Calculated properties

r2SCAN meta-GGA predicts that TaLi$_7$O$_6$ [R3] (+2.4% uniaxial strain along [0001], other dimensions held) (remark: without LO-TO splitting) has a top zone-centre optical mode of 741 1/cm.
DFT (PBEsol) gives Sc5GaN6 [Pmmm] a bulk modulus of 213 GPa.
HSE12s predicts that CrNb$_6$ [C2/m] has a D(E) averaged from about 0.2 eV below to about 0.2 eV above E$_F$ of 0.919 states/eV per atom.
r2SCAN meta-GGA gives VCa$_3$N$_3$ [Cmcm] a lattice parameter a of 8.491 Å, a lattice constant b of 10.33 Å, a cell length c of 5.051 Å, a D$_{calc}$ of 3.196 g/cc and an average distance from each atom to its closest neighbor of 2.074 Å. Measurements on it find a = 8.536, b = 10.377, c = 5.064 Å (diffraction, on the paper's own axes).
MS0 gives Zr2NbC3 [I4/mmm] a D(E) averaged from about 0.2 eV below to about 0.2 eV above E$_F$ of 0.238 states/eV per atom.
MS-PBEl gives AgSn [Amm2] (remark: doubtful: it includes the strain energy of another functional's geometry) a formation energy from the elements of 0.04 eV/atom.
r2SCAN-L predicts that Sc2GeC [R3m] has a formation energy from the elements of -0.71 eV/atom.
rev-vdW-DF2 predicts that VAg$_3$Te$_4$ [P$\bar{4}$3m] has a frequency of the lowest Γ-point optical mode (negative values denote imaginary frequencies) of 36.19 1/cm.
PET-OMat-S (machine-learned potential) gives CuNiCaSi [P$\bar{6}$m2] a VRH shear modulus G of 38.94 GPa, a VRH Young's modulus of 99.42 GPa, a single-crystal elastic constant C11 of 188.1 GPa, a single-crystal elastic constant C12 of 67.62 GPa, a single-crystal elastic constant C13 of 26.18 GPa and a single-crystal elastic constant C33 of 99.34 GPa.
r2SCAN meta-GGA predicts that Zn$_2$Pt$_4$HfMg [P4/mmm] has a calculated band gap E$_g$ of 0.00 eV.
HSE06 hybrid DFT gives Zr$_2$Ta$_3$Sc [P$\bar{6}$2m] a formation energy from the elements of 0.24 eV/atom.
DFT (PBEsol) predicts that Ge$_2$HfO$_4$ [P4$_2$/mbc] has a formation energy from the elements of -2.13 eV/atom.
r2SCAN+SOC gives AgPtCa$_6$ [Amm2] (+2.25% uniaxial strain along [010], other dimensions held) a D(E) averaged from about 0.2 eV below to about 0.2 eV above E$_F$ of 0.686 states/eV per atom, a strain energy per atom of 2.215 meV/atom and an axial stress under uniaxial loading (tensile positive) of 0.999 GPa.
GW (G0W0 from r2SCAN) gives SrY2Te4 [P2/m] a calculated band gap E$_g$ of 1.82 eV.
MACE-MPA-0+D3(BJ) (machine-learned potential) predicts that SrCd2O3 [Immm] has a cell volume per atom of 15.0 Å³/atom.
r2SCAN meta-GGA gives Be$_4$NaAs$_3$ [R$\bar{3}$m] a CBM effective mass of 0.32 m0.
LC-ωPBE gives Pb$_2$Ag$_2$S$_3$ [C2/m] a Debye temperature from elastic constants of 183.4 K.
r2SCAN meta-GGA predicts that Ga$_5$AlP$_4$Bi$_2$ [Pmm2] has a formation energy from the elements of -0.29 eV/atom.
r2SCAN meta-GGA gives PdRh [R$\bar{3}$m] a ρ(300 K) of 9.6 micro-ohm cm.
DFT (PBEsol) predicts that In3GaP2Sb2 [R3m] has a formation energy from the elements of -0.13 eV/atom.
r2SCAN meta-GGA predicts that ZrYPSe [R3m] (remark: doubtful) has a phonon-limited basal-plane resistivity at 300 K of 47.76 micro-ohm cm, a c-axis resistivity due to electron-phonon scattering at 300 K of 154.7 micro-ohm cm, an electron-phonon coupling parameter of 0.278 and a mean free path of electrons at 300 K of 7.836 nm.
r2SCAN+SOC gives SnPt$_2$Y [Fm$\bar{3}$m] a calculated band gap E$_g$ of 0.00 eV.
GFN1-xTB (tight binding) gives SnGe$_8$Si$_3$ [P3m1] a single-crystal elastic constant C44 of 23.89 GPa, a VRH Poisson's ratio of 0.323, an empirical-model Hv of 4.196 GPa, a v$_L$ (polycrystal) of 4.882 km/s, a polycrystalline shear wave velocity of 2.498 km/s and a Debye temperature from elastic constants of 287.4 K.
MACE-MPA-0 (machine-learned potential) gives InNaGeO$_4$ [I$\bar{4}$] (remark: without LO-TO splitting) a top zone-centre optical mode of 738 1/cm.
DFT-LDA gives PdNiSi [P4/nmm] a cell volume per atom of 12.2 Å³/atom.
DFT (PBEsol) predicts that SnSr$_2$O$_2$Se$_2$ [C2/m] has a hole conductivity effective mass (directional harmonic mean) of 0.831 m0, a VRH shear modulus G of 27.36 GPa, a VRH Young's modulus of 70.57 GPa, a frequency of the highest optical mode at Γ in the computed cell of 559.9 1/cm, a VRH Poisson's ratio of 0.289 and a v$_L$ (polycrystal) of 4.117 km/s.
DFT (PBEsol) gives CoNiGe4 [R-3m] a single-crystal elastic constant C33 of 199.6 GPa, a single-crystal elastic constant C44 of 44.47 GPa, a VRH Poisson's ratio of 0.342, a v$_L$ (polycrystal) of 5.031 km/s, a polycrystalline shear wave velocity of 2.468 km/s and a Debye temperature from elastic constants of 336.2 K.
DFT (PBEsol) predicts that HfZr2Cu [P4/mmm] (+0.8% biaxial strain in the (001) plane) has a frequency of the lowest Γ-point optical mode (negative values denote imaginary frequencies) of 94.70 1/cm.
PET-OMat-S (machine-learned potential) predicts that MgZn4S3Te2 [I-4m2] has a single-crystal elastic constant C44 of 9.92 GPa, a VRH Poisson's ratio of 0.367, a v$_L$ (polycrystal) of 4.139 km/s, a polycrystalline shear wave velocity of 1.899 km/s and a Debye temperature from elastic constants of 219.5 K.
r2SCAN meta-GGA predicts that GaAl$_3$N$_2$As$_2$ [Cmm2] has a D(E) averaged from about 0.4 eV below to about 0.4 eV above E$_F$ of 0.139 states/eV per atom.
optB86b-vdW predicts that InTi$_2$N MAX phase has a formation energy from the elements of -1.20 eV/atom.
r2SCAN meta-GGA predicts that RbBrF2 [R-3m] (-1.5% biaxial strain in the (0001) plane) has a frequency of the lowest Γ-point optical mode (negative values denote imaginary frequencies) of 70.00 1/cm, a direction-averaged optical dielectric constant of 2.121, a long-wavelength index of refraction (isotropic average) of 1.456 and a Δn (n$_e$ − n$_o$) of 0.205.